First-principles data

8H-ZnS in P63mc by Stillinger-Weber (force field) -> atomic volume 19.7 Å^3/atom [observed: volume 19.71 Å³/atom (8-layer polytype, diffraction)]
A15 Mo3Ga in Pm-3n, at 4.5 GPa by DFT (PBE) -> atomic volume 15.0 Å^3/atom [observed: Mo3Ga (Pm-3n) at ambient pressure: volume 15.11 Å³/atom (300 K, diffraction)]
AuIn2Sb2 in C2/c by DFT (PBE) -> atomic volume 26.4 Å^3/atom
TiHfSiN in R3m by PET-MAD-S 1.6 (machine-learned potential) -> atomic volume 13.8 Å^3/atom
hcp Ag in P63/mmc, -3.6% biaxial strain in the (0001) plane by EAM (force field) -> atomic volume 16.3 Å^3/atom [observed: unstrained Ag (P63/mmc): volume 17.81 Å³/atom (diffraction)]
ordered Ge0.5Si0.5SSe in C2, +0.5% [001] uniaxial strain by PET-OMat-S (machine-learned potential) -> atomic volume 26.8 Å^3/atom
Al6P3As2Sb in C2 by GFN1-xTB (tight binding) -> atomic volume 21.9 Å^3/atom
ScTaN2 in P63/mmc by DFT (PBEsol) -> atomic volume 10.6 Å^3/atom
elemental silicon-III, -1% equibiaxial strain in (001) by SCC-DFTB (tight binding) -> atomic volume 18.2 Å^3/atom [observed: unstrained Si (Ia-3): volume 18.26 Å³/atom (diffraction)]
HfTi4N5 in I4/m, +3% uniaxial strain along [001] by MACE-MPA-0 (machine-learned potential) -> atomic volume 10.3 Å^3/atom
KAgTe in P4/nmm by DFT (PBEsol) -> atomic volume 29.3 Å^3/atom
ordered In1.5Ga0.5O3 in R3 by PET-MAD-S 1.6 (machine-learned potential) -> atomic volume 11.9 Å^3/atom